DFT results

8H-ZnS (P63mc) was studied in r²SCAN, where its lattice constant a equals 3.809 Å, its cell parameter along the c axis equals 24.90 Å, its density equals 4.138 g/cm3, its ⟨dNN⟩ equals 2.332 Å, its shortest center-to-vertex distance in the Zn coordination polyhedron equals 2.332 Å and its longest Zn bond length in the first coordination shell equals 2.338 Å. When it is measured, a = 3.82, c = 24.96 Å (8H). When ZnS (wurtzite, P63mc) is measured, the density is 4.102 g/cm³. ScInN2 (Pmm2) (+0.75% biaxial strain in the (001) plane) was studied in PBEsol, where its lattice constant a equals 3.262 Å, its b-axis lattice constant equals 4.620 Å, its cell parameter along the c axis equals 9.582 Å, its density equals 6.478 g/cm3, its ⟨dNN⟩ equals 2.256 Å and its shortest center-to-vertex distance in the N coordination polyhedron equals 2.206 Å. Within PBE, CaIrO3 (Cmcm) (at 12 GPa) is found to have a lattice constant a of 3.160 Å, a b-axis lattice constant of 9.557 Å, a cell parameter along the c axis of 7.237 Å, a density of 8.518 g/cm3, a ⟨dNN⟩ of 2.058 Å and a shortest center-to-vertex distance in the O coordination polyhedron of 1.960 Å. Measurements on CaIrO3 (post-perovskite, Cmcm) find a = 3.147, b = 9.863, c = 7.299 Å (Cmcm setting, quoted from earlier work, on the paper's own axes). Within PBE, monoclinic ZrTaNbN3 (C2/c) (+0.5% uniaxial strain along [001]) is found to have a lattice constant a of 5.541 Å, a b-axis lattice constant of 9.374 Å, a cell parameter along the c axis of 5.482 Å, a density of 9.994 g/cm3, a ⟨dNN⟩ of 2.196 Å and a shortest center-to-vertex distance in the Nb coordination polyhedron of 2.224 Å. Within PBE+D3(BJ), trigonal selenium (P3_221) is found to have a lattice constant a of 4.058 Å, a cell parameter along the c axis of 5.138 Å, a density of 5.370 g/cm3, a ⟨dNN⟩ of 2.445 Å, a shortest center-to-vertex distance in the Se coordination polyhedron of 2.445 Å and a longest Se bond length in the first coordination shell of 2.445 Å. In experiments on it, a = 4.364, c = 4.959 Å (trigonal (A8)) and the density is 4.82 g/cm³ (grey, 293 K). rhombohedral Ge2Sc2Te5 (R3m) was studied in rev-vdW-DF2, where its lattice constant a equals 4.086 Å, its cell parameter along the c axis equals 53.81 Å, its density equals 5.592 g/cm3, its ⟨dNN⟩ equals 2.842 Å, its shortest center-to-vertex distance in the Te coordination polyhedron equals 2.787 Å and its longest Te bond length in the first coordination shell equals 3.022 Å. orthorhombic BaSrZrTiO6 (Pmm2) (+3% biaxial strain in the (001) plane) was studied in r²SCAN, where its lattice constant a equals 4.201 Å, its b-axis lattice constant equals 16.59 Å, its cell parameter along the c axis equals 4.064 Å, its density equals 5.395 g/cm3, its ⟨dNN⟩ equals 2.134 Å and its longest O bond length in the first coordination shell equals 2.221 Å. Within PBE, cubic FeCoAgPb (F-43m) (at 3 GPa) is found to have a lattice constant a of 6.379 Å, a density of 11.00 g/cm3, a ⟨dNN⟩ of 2.762 Å, a shortest center-to-vertex distance in the Ag coordination polyhedron of 2.762 Å, a longest Ag bond length in the first coordination shell of 2.762 Å and a change in cell volume of -2.997 %. La4B2N5 (C2/m) (-0.8% uniaxial strain along [100]) was studied in PBEsol, where its lattice constant a equals 12.44 Å, its b-axis lattice constant equals 3.654 Å, its cell parameter along the c axis equals 9.076 Å, its density equals 6.729 g/cm3, its ⟨dNN⟩ equals 1.933 Å and its shortest center-to-vertex distance in the La coordination polyhedron equals 2.444 Å. tetragonal HgCuAs (P4/nmm) (at 1.5 GPa) was studied in PBE, where its lattice constant a equals 3.924 Å, its cell parameter along the c axis equals 7.264 Å, its density equals 10.07 g/cm3 and its ⟨dNN⟩ equals 2.496 Å. Within PBE, goethite (HFeO2) is found to have a lattice constant a of 10.03 Å, a b-axis lattice constant of 3.020 Å, a cell parameter along the c axis of 4.662 Å, a density of 4.181 g/cm3, a ⟨dNN⟩ of 1.434 Å and a shortest center-to-vertex distance in the Fe coordination polyhedron of 1.882 Å. In experiments on HFeO2 (Pnma), a = 9.951, b = 3.018, c = 4.598 Å (273 K, diffraction, on the paper's own axes) and the density is 4.3 g/cm³ (goethite (α)). Within PBE, Cs2PtAuO6 (Fm-3m) (at 15 GPa) is found to have a lattice constant a of 8.137 Å, a density of 9.294 g/cm3, a ⟨dNN⟩ of 2.154 Å, a shortest center-to-vertex distance in the Pt coordination polyhedron of 1.953 Å, a longest Pt bond length in the first coordination shell of 1.953 Å and a change in cell volume of -12.79 %. Within PBE, orthorhombic NbMo3 (Cmmm) is found to have a lattice constant a of 3.192 Å, a b-axis lattice constant of 4.531 Å, a cell parameter along the c axis of 9.021 Å, a density of 9.691 g/cm3 and a ⟨dNN⟩ of 2.729 Å. Within PBEsol, orthorhombic WMo2 (Fmmm) (+2% uniaxial strain along [001]) is found to have a lattice constant a of 3.127 Å, a b-axis lattice constant of 4.402 Å, a cell parameter along the c axis of 13.60 Å, a density of 13.33 g/cm3, a ⟨dNN⟩ of 2.700 Å and a shortest center-to-vertex distance in the W coordination polyhedron of 2.700 Å. tetragonal bismuth dioxide (P4_2/mnm) (+1.2% uniaxial strain along [001]) was studied in r²SCAN, where its lattice constant a equals 5.087 Å, its cell parameter along the c axis equals 3.582 Å, its density equals 8.634 g/cm3, its ⟨dNN⟩ equals 2.221 Å, its shortest center-to-vertex distance in the Bi coordination polyhedron equals 2.221 Å and its longest Bi bond length in the first coordination shell equals 2.259 Å. monoclinic Zn2SO (Cm) was studied in PBEsol, where its lattice constant a equals 6.105 Å, its b-axis lattice constant equals 10.43 Å, its cell parameter along the c axis equals 5.704 Å, its density equals 4.905 g/cm3, its ⟨dNN⟩ equals 2.063 Å and its lattice parameter β (conventional cell) equals 90.00 °.